Simulation summary

formula  space group  case  theory  remark  result  observed
MoHfCN  P3̄m1  (2,2) superlattice  DFT (PBE)  -  ρ 10.84 g/cm³; mean nearest-neighbour (NN) spacing 2.241 angstrom; cell parameter a 3.058 angstrom; lattice parameter c 11.37 angstrom; mean bond length at the N site for 6-fold coordination 2.265 angstrom; mean bond length at the C site for 6-fold coordination 2.268 angstrom  -
Bi₂SeTe₂  -  free-standing 2D crystal, bilayer, 0° twist, Te atop Se  HSEsol  -  calculated energy band gap 0.90 eV  -
BiSnSbTe₄  -  free-standing 2D crystal, bilayer, one layer rotated by 180°, Te over deeper-lying Te  rev-vdW-DF2  -  CBM depth below vacuum 4.53 eV  -
Zr₃HfC₄  Cmmm  -  BLYP  doubtful: it includes the strain energy of another functional's geometry  formation energy per atom -1.06 eV per atom  -
BiSbSTe₂  -  free-standing 2D crystal, double layer, interlayer rotation 180°, Te–Te eclipsed across the interface  PBE+D3(BJ)  doubtful  ionisation energy 4.93 eV  -
Al₂AsSb  R3m  -  DFT (PBE)  -  ρ 3.878 g/cm³; mean nearest-neighbour (NN) spacing 2.542 angstrom; cell parameter a 4.230 angstrom; lattice parameter c 20.77 angstrom; mean bond length at the Al site for 4-fold coordination 2.594 angstrom  -
CdF2  -  sheet  PBE+D3(BJ)  -  formation energy per atom -2.04 eV per atom  -
Au₂PtPd  P6̄m2  (1,1) superlattice  DFT (PBEsol)  -  bulk modulus B0 208 GPa  -
AlGaS₃  Cc  -  PET-OMat-S (machine-learned potential)  -  formation energy per atom -0.86 eV per atom  -
AlGa₂InAs₂P₂  Pm  (3,3) superlattice  HSE06@PBE  -  calculated energy band gap 1.25 eV  -
HfSi₂C₃  P6₃mc  -  DFT-LDA  -  calculated energy band gap 0.86 eV  -
KLaHfSnO6  P4mm  1 + 1 superlattice  DFT (PBEsol)  doubtful  reciprocal of the direction-averaged inverse hole effective mass 1.931 m₀  -
SnSeTe  -  sheet, two layers, turned 180°, Te over Sn  PBE+D3(BJ)  -  cell parameter a 3.951 angstrom; mean nearest-neighbour (NN) spacing 2.827 angstrom; distance between the outermost atomic planes 9.651 angstrom; distance between the centres of the two layers 6.236 angstrom  -
GaInS₂  -  free-standing 2D crystal, bilayer, 0° twist, S atop S  DFT-LDA  doubtful  ionisation energy 6.47 eV  -
Cu₂Ni₂PtCo  P3m1  (1,1) superlattice  DFT (PBEsol)  -  ρ 11.75 g/cm³; mean nearest-neighbour (NN) spacing 2.471 angstrom; cell parameter a 2.573 angstrom; lattice parameter c 12.29 angstrom; mean bond length at the Co site for 12-fold coordination 2.516 angstrom; mean bond length at the Pt site for 12-fold coordination 2.611 angstrom  -
Li₆O₂BrCl  P4/mmm  (2,2) superlattice  DFT-LDA  -  average volume per atom 11.4 Å^3/atom  -
IrNi  Pmmn  (2,2) superlattice  DFT (PBE)  -  average volume per atom 12.8 Å^3/atom  -
Zn₂HgCdSe₂Te₂  Pm  (1,1) superlattice  RPBE  -  me* 0.05 m₀  -
Sn₂PbCaF₄I₄  P4mm  (1,1) superlattice  rev-vdW-DF2  -  reciprocal of the direction-averaged inverse hole effective mass 2.035 m₀  -
NiCoGe₄  P4/mmm  -  DFT (PBE)  -  formation energy per atom -0.16 eV per atom  -
GaTe  -  sheet, two layers, turned 180°, Te over Te  HSE06@PBE  -  calculated minimum direct band gap 2.165 eV  -
Bi₂MnTe₄  -  free-standing 2D crystal, bilayer, 0° twist, Te atop Bi  DFT-LDA  -  highest spin moment of any atom 4.007 Bohr magnetons  -
cubic WO₃  -  -  DFT (PBE)  -  average volume per atom 14.1 Å^3/atom  WO3 (P21/c): volume = 13.22 Å³/atom (diffraction)
Ba2SnGeO6  P4/mmm  1 + 1 superlattice  rigid-ion Morse (force field)  -  average volume per atom 13.0 Å^3/atom  -